{"formula": "HfSn2S6", "sg": "P-31m, #162", "case": "isolated sheet, 3 layers thick", "xc": "rVV10", "remark": "doubtful: the cells may differ in a second way, such as a distortion that only some of them made, so their differences needn't come from the stated change", "calculated lowest direct band-gap energy E_dir [eV]": 0.759}
{"formula": "LaScAu4In2", "sg": "R-3m, #166", "case": "Cd substitutional on Au (14-fold site), 1 of 16 replaced", "xc": "r²SCAN", "substitutional energy [eV]": 0.62}
{"formula": "zircon-type ScVO4", "sg": "I41/amd", "xc": "DD-r2SCANH", "calculated largest energy gap near the Fermi level [eV]": 4.898, "calculated highest occupied to lowest unoccupied eigenvalue gap [eV]": 4.898, "experiment": "optical gap = 3.49 eV (77 K, lowest band of the luminescence excitation spectrum)"}
{"formula": "Rb2Cd2SSe2", "sg": "C2/m, #12", "case": "neutral S antisite on the Se site, 28-atom simulation cell", "xc": "HSE", "calculated largest energy gap near the Fermi level [eV]": 2.270, "calculated highest occupied to lowest unoccupied eigenvalue gap [eV]": 2.270}
{"formula": "Ag3Cu2Al3", "sg": "R3m, #160", "case": "Zn substitutional on Al (next to 9 Al and 3 Cu), 1 of 12 replaced", "xc": "GGA-PBEsol", "substitutional energy [eV]": 0.21}
{"formula": "Sc2PtPdGa4", "sg": "Amm2", "case": "(010) surface, 10.6 Å film", "xc": "HSE", "calculated bandgap [eV]": 0.00}
{"formula": "TiFe3Al2", "sg": "P4/mmm", "xc": "mBEEF", "calculated bandgap [eV]": 0.00}
{"formula": "RbMg4Sb3", "sg": "R-3m, #166", "case": "neutral Rb interstitial, 32-atom simulation cell", "xc": "r²SCAN", "largest displacement of a host atom [Å]": 0.282}
{"formula": "Mg2SSe", "sg": "I-42d, #122", "case": "(110) surface, 6.1 Å thick", "xc": "GGA-PBEsol", "surface formation energy [J m⁻²]": 0.59}
{"formula": "Ga4Al3Sb7", "sg": "R3, #146", "case": "neutral Al-site vacancy, 28-atom simulation cell", "xc": "DFT-LDA", "calculated largest energy gap near the Fermi level [eV]": 0.416, "calculated highest occupied to lowest unoccupied eigenvalue gap [eV]": 0.000}
{"formula": "Ag2TlAlS4", "sg": "I-4", "case": "Pb substituting for Ag (site 1 of 2), 1 in 8", "xc": "rSCAN", "remark": "doubtful: it includes the strain energy of another functional's geometry", "substitutional energy [eV]": 0.47}
{"formula": "BaCaMnCoO5", "sg": "I4/mmm, #139", "xc": "GGA-PBEsol", "magnetic moment [μ_B/atom]": 0.53}
{"formula": "Hf3Mo2Pd", "sg": "Cmmm, #65", "xc": "HSE", "density of states within about 0.2 eV of the Fermi energy [states/eV per atom]": 0.766}
{"formula": "Pt2Cu", "case": "(0001)-cut slab, roughly 13 Å in thickness, outermost Pt sites occupied by Pd", "xc": "HSE12", "remark": "doubtful", "density of states within about 0.2 eV of the Fermi energy [states/eV per atom]": 0.527}
{"formula": "GdO2", "sg": "C2/m, #12", "xc": "GGA-PBEsol", "lattice parameter a [Å]": 6.545, "lattice parameter b [Å]": 3.877, "cell length c [Å]": 6.277, "D_calc [g/cc]": 7.964, "mean nearest-neighbour distance [Å]": 2.002, "conventional unit cell angle β [°]": 97.70}
{"formula": "WCuAl", "sg": "P3112", "case": "(0001) surface, 10.6 Å film", "xc": "optB88-vdW", "work function Φ [eV]": 4.71}
{"formula": "Ti4NiGe3", "sg": "I4/mcm", "xc": "r²SCAN", "remark": "doubtful", "K0 [GPa]": 143}
{"formula": "TaPd", "sg": "P4/nmm", "case": "Pb substituting for Pd, 1 in 16", "xc": "GGA-PBEsol", "substitutional energy [eV]": 2.23}
{"formula": "Rb", "sg": "I4/mmm", "case": "(001) surface, 16.0 Å film", "xc": "WC", "surface formation energy [J m⁻²]": 0.22}
{"formula": "NbVMo6", "sg": "P4/mmm, #123", "case": "W substitutional on Mo (site 2 of 3), 1 of 24 replaced", "xc": "OFR2", "remark": "doubtful: it includes the strain energy of another functional's geometry", "substitutional energy [eV]": -0.06}
{"formula": "KCuSe", "sg": "P63/mmc", "case": "P substituting for Se, 1 in 8", "xc": "HLE16", "remark": "doubtful", "total spin magnetic moment of the cell [μB]": 0.351, "maximum local spin moment [μB]": 0.076}
{"formula": "Cu2TeSe3", "sg": "Cc", "xc": "HSE12", "calculated lowest direct band-gap energy E_dir [eV]": 1.742, "orientationally averaged effective hole mass (harmonic average) [m₀]": 1.283}
{"formula": "Au4Al", "sg": "P213, #198", "xc": "MACE-MPA-0 (machine-learned potential)", "volume per atom [A^3/atom]": 17.5, "experiment": "volume = 16.59 Å³/atom (diffraction)"}
{"formula": "SrCaGa4O8", "sg": "Imm2, #44", "case": "neutral F in an interstitial position, supercell size: 28 atoms, reference: pure elements", "xc": "r2SCAN+D3(BJ)-ATM", "formation energy [eV]": -1.17}